Simulation summary

With vdW-DF-cx, we obtain for TiHf₃S₄Se₄ (P3̄m1) (+1.5% isotropic strain within the (0001) plane) (remark: doubtful: the gap is so narrow that the bands may be crossed or inverted) a calculated band gap of 0.1 eV. Calculations on RuPd3Ni2Si3 (Amm2) with DFT-PBEsol yield a density of states within about 0.2 eV of the Fermi level of 0.494 states/eV per atom, a shear modulus (Hill average) of 61.55 GPa, a Young's modulus (Hill average) of 168.4 GPa, a Poisson's ratio (Hill average) of 0.368, a longitudinal speed of sound in a polycrystal of 5.736 km/s and a transverse speed of sound in a polycrystal of 2.621 km/s. Calculations on rock-salt HfN (Fm-3m) (-1.2% uniaxial strain along [111]) with MACE-MPA-0 (machine-learned potential) yield a volume of 12 Å³ per atom. In the lab, unstrained HfN (Fm-3m) shows a volume of 11.53 Å³/atom (diffraction). Calculations on ZnNi₆Ge (P6̄m2) (fixed Ni₆ZnSn cell) with DFT-PBEsol yield a net moment of 0.1 μB per atom.